Calculated properties

α-beryllium hydride (space group Ibam); HSE; cell volume per atom: 7.8 A^3/atom [lab value: volume 8.09 Å³/atom (diffraction)]
TiCdAl<sub>38</sub>Sb<sub>40</sub> (space group P-42m); r2SCAN+rVV10; cell volume per atom: 29.4 A^3/atom
LiY3S4 (space group Pm-3m); r²SCAN; cell volume per atom: 20.7 A^3/atom
Hf<sub>4</sub>S<sub>7</sub>Cl (space group P3m1); r2SCAN+rVV10; cell volume per atom: 22.2 A^3/atom
ThPt<sub>3</sub>Be (space group P4mm); GGA-PBEsol; cell volume per atom: 16.8 A^3/atom
MnSnSiO<sub>6</sub> (space group P312); r2SCAN+U; cell volume per atom: 9.6 A^3/atom
CaZr<sub>2</sub>O<sub>2</sub>N<sub>2</sub> (space group R-3m); rev-vdW-DF2; cell volume per atom: 14.6 A^3/atom
GeB<sub>2</sub>As<sub>4</sub>O<sub>11</sub> (space group C2); HSE; cell volume per atom: 15.8 A^3/atom
Na<sub>4</sub>RuSi (space group P4/nmm); r²SCAN; cell volume per atom: 28.9 A^3/atom
Sc2TiB4S (space group P-6m2); r²SCAN; cell volume per atom: 11.1 A^3/atom
Ba<sub>2</sub>Hg(BO<sub>3</sub>)<sub>2</sub> (space group C2/c); r²SCAN; cell volume per atom: 18.9 A^3/atom
Fe<sub>2</sub>CoAs<sub>2</sub>P<sub>4</sub> (space group P-1); r²SCAN; cell volume per atom: 13.5 A^3/atom
LiCa2BiTi4O12 (space group P42mc); r2SCANh; cell volume per atom: 11.1 A^3/atom
K<sub>10</sub>Zn<sub>4</sub>Ge<sub>4</sub>SeS<sub>16</sub> (space group R3m); HSE; cell volume per atom: 27.5 A^3/atom
KMgHF<sub>2</sub> (space group P2/m); r2SCAN+rVV10; cell volume per atom: 12.5 A^3/atom
SrFeP<sub>2</sub>O<sub>7</sub> (space group P2<sub>1</sub>/c); r2SCAN+U; cell volume per atom: 12.9 A^3/atom
ScHf<sub>7</sub>B<sub>8</sub>C<sub>4</sub> (space group R3m); r²SCAN; cell volume per atom: 11.0 A^3/atom
RaNiO3 (space group P4mm); r²SCAN; cell volume per atom: 12.7 A^3/atom
IrSiTe3 (space group R-3); HSE06+D3; cell volume per atom: 24.2 A^3/atom
BeZrO<sub>3</sub> (space group R-3c); HSE; cell volume per atom: 10.6 A^3/atom
Cd4Sb3As (space group P21); r2SCAN+rVV10; cell volume per atom: 27.4 A^3/atom
K<sub>2</sub>U<sub>3</sub>O<sub>9</sub> (space group P-3m1); r²SCAN; cell volume per atom: 16.4 A^3/atom
RuSb<sub>2</sub>As<sub>2</sub> (space group P2<sub>1</sub>/c); r2SCAN+rVV10; cell volume per atom: 22.0 A^3/atom
CuAl (space group Pm-3m); r2SCAN+rVV10; cell volume per atom: 12.8 A^3/atom [lab value: CuAl (C2/m): volume 14.03 Å³/atom (diffraction)]
barium nickelate (space group Pnma); r²SCAN; cell volume per atom: 13.2 A^3/atom [lab value: BaNiO3 (P63mc): volume 13.20 Å³/atom (diffraction)]
Ag2PdPtS4 (space group P2/m); HSE; cell volume per atom: 20.1 A^3/atom
alpha-lanthanum dicarbide; rev-vdW-DF2; cell volume per atom: 16.8 A^3/atom [lab value: volume 16.95 Å³/atom (diffraction)]
Ti<sub>3</sub>N<sub>3</sub>F (space group P4/mmm); r²SCAN; cell volume per atom: 10.2 A^3/atom
Sc<sub>2</sub>NiAs<sub>2</sub> (space group P6<sub>3</sub>mc), no spin; r²SCAN; cell volume per atom: 17.5 A^3/atom
Cs2CdTiO4 (space group Pca21); r2SCAN+U; cell volume per atom: 20.4 A^3/atom
Sc<sub>18</sub>O<sub>4</sub>N<sub>13</sub>H (space group P4/mmm); r²SCAN; cell volume per atom: 11.3 A^3/atom
Zr3Sn5O16 (space group Cmmm); r²SCAN; cell volume per atom: 12.4 A^3/atom